[DFT (PBEsol)] Ti6PdSb2 (No. 189): min. optical phonon freq. at Γ (imag. as negative) = 103.9 1/cm, phonon contribution to the basal-plane electrical resistivity at 300 K = 190.0 μΩ·cm, 300 K lattice-scattering resistivity along c = 25.65 μΩ·cm, e-ph coupling constant = 0.413, 300 K electron mean free path = 2.908 nm
[BLYP] Li2RbPS4 (No. 121): theoretical E_gap = 2.56 eV
[r2SCAN meta-GGA] CaF2-type platinum dialuminide: unit cell dimension a = 5.899 Å, ρ = 8.059 g cm⁻³, average nearest-neighbor distance = 2.554 Å, average bond length from Pt to its 8 closest atoms = 2.554 Å [measured: a = 5.922 Å (cubic), density = 7.963 g/cm³ (X-ray)]
[r2SCAN meta-GGA] Na4Ag2Br5Cl (No. 65): ρ = 4.127 g cm⁻³, average nearest-neighbor distance = 2.835 Å, unit cell dimension a = 5.862 Å, lattice constant b = 17.40 Å, unit-cell parameter c = 5.861 Å, average bond length from Cl to its 6 closest atoms = 2.868 Å
[r2SCAN meta-GGA] zinc-blende tin carbide (No. 216): volume = 16.1 Å³ per atom
[MACE-MPA-0 (machine-learned potential)] CoNiPd (No. 44): polycrystalline shear modulus in the Voigt-Reuss-Hill approximation = 79.08 GPa, Young's modulus (Voigt–Reuss–Hill average) = 207.0 GPa, Voigt-Reuss-Hill Poisson ratio ν_VRH = 0.309, polycrystalline longitudinal elastic wave velocity v_l = 5.399 km s⁻¹, isotropic aggregate V_S = 2.839 km s⁻¹, θ_D^el = 405.8 K
[DFT (PBEsol)] CuHg2AlSeS3 (Cm): E_form = -0.47 eV per atom
[DFT (PBEsol)] Mg2ZnN2 (No. 12): polycrystalline shear modulus in the Voigt-Reuss-Hill approximation = 41.98 GPa, Young's modulus (Voigt–Reuss–Hill average) = 109.4 GPa, Voigt-Reuss-Hill Poisson ratio ν_VRH = 0.303, polycrystalline longitudinal elastic wave velocity v_l = 6.448 km s⁻¹, isotropic aggregate V_S = 3.427 km s⁻¹
[mBEEF] CaAgP (P63/mmc): theoretical E_gap = 0.59 eV
[r2SCAN+D3(BJ)] PbMnBr2I2 (No. 12) (remark: without LO-TO splitting): maximum zone-center phonon frequency (no LO-TO splitting) = 162 1/cm
[r2SCAN meta-GGA] RbN3 (rubidium azide) (No. 140), on the lattice of KN3 (remark: without LO-TO splitting): maximum zone-center phonon frequency (no LO-TO splitting) = 2129 1/cm [measured: unstrained RbN3 (I4/mcm): highest zone-centre phonon = 2008 cm⁻¹ (infrared)]
[HSE06 hybrid DFT] NbPd2 (C2/m): average DOS within approximately ±0.4 eV of the Fermi level = 0.495 states/eV per atom
[r2SCAN meta-GGA] Ba4PTe2I (I4/mmm): min. optical phonon freq. at Γ (imag. as negative) = 37.35 1/cm
[DFT (PBEsol)] Ag2AuIn (No. 123) (remark: without LO-TO splitting): maximum zone-center phonon frequency (no LO-TO splitting) = 154 1/cm
[DFT-LDA] PbZnS2 (No. 166) (remark: without LO-TO splitting): maximum zone-center phonon frequency (no LO-TO splitting) = 275 1/cm
[PET-MAD-S 1.6 (machine-learned potential)] In5GaAs6 (No. 21): volume = 27.4 Å³ per atom
[r2SCAN+rVV10] NbRhCo4 (No. 216): theoretical E_gap = 0.00 eV
[HLE17] BaAsO3 (No. 225): electron effective mass = 0.26 m_e
[SOGGA] Rb2CdCl2Br2 (No. 139): polycrystalline shear modulus in the Voigt-Reuss-Hill approximation = 7.90 GPa, Young's modulus (Voigt–Reuss–Hill average) = 20.95 GPa, elastic constant C11 = 41.44 GPa, elastic constant C12 = 9.37 GPa, elastic constant C13 = 11.14 GPa
[DFT (PBEsol)] Cs3RbNi2O4 (No. 38): volume = 24.6 Å³ per atom
[DFT (PBEsol)] KLiCdO2 (No. 156): E_form = -1.34 eV per atom
[r2SCAN meta-GGA] MgCdAs4 (P2221), 2 + 2 superlattice: harmonic average of the effective mass of holes over crystal directions = 0.263 m_e
[r2SCAN meta-GGA] Sc2InYN4 (No. 12): volume = 12.6 Å³ per atom
[SCAN+rVV10] Pt2NiGa (P4/mmm), +4.5% shear strain between [001] and [100]: magnetic moment per atom = 0.23 μB/atom
[HSE06 hybrid DFT] PtPd2Al (No. 123) (remark: without LO-TO splitting): maximum zone-center phonon frequency (no LO-TO splitting) = 231 1/cm
[DD-RSH-CAM] Ba2YAsO6 (No. 225), on the lattice of Ba2ScAsO6: theoretical E_gap = 7.52 eV
[HSE12] CaFe2Si2 (No. 139): theoretical E_gap = 0.00 eV
[HISS] NbWIrCu (No. 25): average DOS within approximately ±0.2 eV of the Fermi level = 0.452 states/eV per atom, average Fermi velocity = 5.554 10⁵ m/s
[DFT (PBEsol)] BeCdO2 (No. 122), at 6 GPa: static relative permittivity = 11.2
[DFT (PBEsol)] BaFeRhP2 (No. 119): E_form = -0.98 eV per atom
[HSE06 hybrid DFT] LuCoPO (No. 129), -1.5% biaxial strain in the (001) plane: magnetic moment per atom = 0.16 μB/atom
[HSE06 hybrid DFT] NbVAu2 (No. 123), +1.5% biaxial strain in the (110) plane, other dimensions held: min. optical phonon freq. at Γ (imag. as negative) = 62.59 1/cm